Simulation summary

When trigonal SnPbMg2Se2Te2 (space group P3m1) (1/1 superlattice) is calculated with HSE06, the mean atomic volume is 32 Å³/atom.
We ran PBEsol+DMFT on MoWN2 (space group P-6m2) (1 + 1 superlattice) and found that its largest long-lived d-shell local moment in the paramagnetic state is 0.137 μ_B, its maximum short-time (τ = 0) d-shell moment is 1.715 μ_B and its quasiparticle mass enhancement factor m*/mb is 1.085.
We ran r²SCAN on SnSi2Ge2C (space group Pc) (2 + 2 superlattice) and found that its mean atomic volume is 19 Å³/atom.
We ran r²SCAN on orthorhombic In8TeSeS2 (space group Pmm2) (1/1 superlattice) and found that its mean atomic volume is 27 Å³/atom.
In the lab, AlN (P63mc) shows a volume of 10.43 Å³/atom (diffraction). We ran PET-OMat-S (machine-learned potential) on 3C-aluminium nitride and found that its mean atomic volume is 11 Å³/atom.
When SbTeSe (space group C2/m) is calculated with PBEsol (remark: doubtful: the gap is so narrow that the bands may be inverted), the conduction-band effective mass is 0.15 m_0.
We ran PBEsol on ZrTiSi4 (space group C2/m) (2 + 2 superlattice) and found that its mean density of states in a window of roughly ±0.4 eV centred on EF is 0.287 states/eV per atom.
When monoclinic Fe3Co3Ni2 (space group P2/c) (2/2 superlattice) is calculated with EAM (force field), the compression modulus is 153 GPa.
We ran HSE06 on tetragonal MnCuCo4Sn2 (space group P4/mmm) (1/1 superlattice) (remark: doubtful: it relaxed to a cell whose proportions differ from the given one's by over 8%) and found that its mean density of states in a window of roughly ±0.4 eV centred on EF is 0.333 states/eV per atom, its spin polarization near the Fermi level is -30.83 % and its highest spin moment of any atom is 4.117 μ_B.
When orthorhombic tin antimonide (space group Pmna) (4/4 superlattice) is calculated with PBEsol, the mean density of states in a window of roughly ±0.4 eV centred on EF is 0.483 states/eV per atom.
We ran HISS on orthorhombic NbVC2 (space group Pmmn) (4/4 superlattice) and found that its mean density of states in a window of roughly ±0.4 eV centred on EF is 0.358 states/eV per atom.
We ran WC on tetragonal LaFePdSb2 (space group P4/nmm) and found that its mean density of states in a window of roughly ±0.4 eV centred on EF is 0.895 states/eV per atom.
We ran r²SCAN on monoclinic CsRbH2Te2 (space group P21/m) (2/2 superlattice) (remark: doubtful) and found that its conduction-band effective mass is 0.49 m_0.
When Ir2SiGeP2 (space group Pm) (1 + 1 superlattice) is calculated with r²SCAN, the density ρ is 9.724 g cm⁻³, the mean nearest-neighbor separation is 2.340 Å, the a is 5.336 Å, the b lattice parameter is 2.886 Å, the lattice constant c is 6.066 Å and the β (conventional cell) is 90.69 deg.
We ran r²SCAN on triclinic Mg2Sn2SbPAs2 (space group P1) (2/2 superlattice) and found that its conduction-band effective mass is 0.10 m_0.
When MoNi (space group Pmma) is calculated with WC, the mean density of states in a window of roughly ±0.4 eV centred on EF is 0.868 states/eV per atom.